DFT results

Calculations on Ge2SnN4 (space group Pm) with PBEsol yield an electron band mass of 0.19 m₀.
As measured, Sn (I41/amd) has a longitudinal speed of sound of 3320 m/s (298 K, rolled) and a transverse speed of sound of 1.67 km/s (293 K, isotropic solid). As measured, Sn (phase not stated) has a Debye temperature of 200 K (metallic tin). Calculations on bct Sn (space group I4/mmm) (started as Immm) with LDA yield a speed of sound (longitudinal, polycrystalline) of 3.076 km/s, a S-wave velocity of the polycrystalline material of 1.282 km/s and a Debye temperature from elastic constants of 146.2 K.
Calculations on Ga6InAs3Sb4 (space group R3m) with PET-OMat-S (machine-learned potential) yield a lowest Γ-point phonon frequency excluding acoustic modes (imaginary reported as negative) of 25.09 1/cm.
With r2SCAN, we obtain for HgGa2S4 (space group P-42m) an E_form of -0.7 eV/atom.
With WC, we obtain for Hf2WMo3N6 (space group P3m1) a calculated bandgap of 0.0 eV.
With HSE06@PBE, we obtain for Al4Sb3P (space group P-43m) (P-43m order) a calculated bandgap of 1.4 eV.
Experimentally, Ir (Fm-3m) at ambient pressure has a volume of 14.15 Å³/atom (diffraction). With PBE, we obtain for fcc Ir (at 4 GPa) a cell volume per atom of 14 Å3/atom.
Calculations on HfSi5C6 (space group P3m1) with SevenNet-l3i5+D3(BJ) (machine-learned potential) yield a G_Hill of 74.37 GPa, a modulus of elasticity (Hill average) of 197.9 GPa, a stiffness matrix element C11 of 346.1 GPa, a stiffness matrix element C12 of 125.7 GPa, a stiffness matrix element C13 of 96.53 GPa and a stiffness matrix element C33 of 428.6 GPa.
With PBEsol, we obtain for Mg2GeSiAs4 (space group I-4) (at 10 GPa) a lattice constant a of 6.185 Å, a c of 8.348 Å, a density of 4.670 g/cc, a mean NN distance of 2.348 Å and an average distance from the As site to its 4 nearest neighbors of 2.428 Å.
Calculations on BaZrFe4P4 (space group C2/m) (-1.6% biaxial strain in the (100) plane) with PET-OMat-S (machine-learned potential) yield a cell volume per atom of 15 Å3/atom.
Calculations on Heusler TiRu2Al with PBEsol yield a cell volume per atom of 14 Å3/atom.
When unstrained Mo0.5W0.5Se2 (alloy, P63/mmc) is measured, the smallest direct gap is 1.6 eV (80 K, reflectance). Calculations on ordered Mo0.5W0.5Se2 (space group P-3m1) (-1.2% uniaxial strain along [11-20]) with PBE+D3(BJ) yield a calculated minimum direct energy gap of 1.367 eV.
With HSE06@PBE, we obtain for Zn6S4SeTe (space group P3m1) a calculated bandgap of 1.1 eV.
Calculations on ordered ZnTe0.5S0.5 (space group P-4m2) with PBE yield a cell volume per atom of 25 Å3/atom.
With SevenNet-0 (machine-learned potential), we obtain for Cs2CuAsBr6 (space group Fm-3m) an E_form of -1.1 eV/atom.
With SevenNet-l3i5 (machine-learned potential), we obtain for SnSi4C5 (space group P3m1) (remark: without LO-TO splitting) a top zone-centre optical mode of 888 1/cm.
Calculations on PbRuO3 (space group Pm-3m) with PBEsol yield a density of 9.760 g/cc, a mean NN distance of 2.127 Å, a lattice constant a of 3.928 Å and an average distance from the Pb site to its 12 nearest neighbors of 2.778 Å.
With PBEsol, we obtain for SrCa2F6 (space group I4/mmm) (+3% uniaxial strain along [100]) a c of 16.62 Å, a density of 3.623 g/cc, a mean NN distance of 2.375 Å, a d_min(Ca–first shell) of 2.347 Å, a distance from Ca to its farthest first-shell neighbor of 2.417 Å and a mean transverse normal strain of -0.881 %.
With PBE, we obtain for Na4Au2SbAs (space group Amm2) (+0.75% biaxial strain in the (100) plane) a cell volume per atom of 25 Å3/atom.
Calculations on ZrSiC2 (space group P63mc) (-1.2% biaxial strain in the (0001) plane) with PBEsol yield a lattice constant a of 3.246 Å, a c of 11.29 Å, a density of 4.620 g/cc, a mean NN distance of 1.965 Å, a d_min(Si–first shell) of 1.903 Å and a distance from Si to its farthest first-shell neighbor of 1.956 Å.
Calculations on Na4CuPdF8 (space group P-1) (+0.8% biaxial strain in the (100) plane) with HSE06 yield a calculated bandgap of 3.4 eV.
In the lab, unstrained ZrBeSi (filled NiAs type, P63/mmc) shows a = 3.71, c = 7.19 Å (X-ray diffraction) and a density of 4.95 g/cm³ (X-ray diffraction). With r2SCAN, we obtain for ZrBeSi (space group P63/mmc) (-0.75% biaxial strain in the (10-10) plane) a c of 7.195 Å, a density of 4.943 g/cc, a mean NN distance of 2.362 Å, a d_min(Zr–first shell) of 2.793 Å, a distance from Zr to its farthest first-shell neighbor of 2.817 Å and a relative change in the (10-10) interplanar spacing of 0.380 %.
With LDA, we obtain for BeMg3Hg3S7 (space group R3m) (+1.5% biaxial strain in the (0001) plane, other dimensions held) an electron band mass of 0.11 m₀.
Calculations on ordered Hf0.75Zr0.25S2 (space group P-3m1) with rev-vdW-DF2 yield a hole effective mass (harmonic mean over directions) of 0.745 m₀.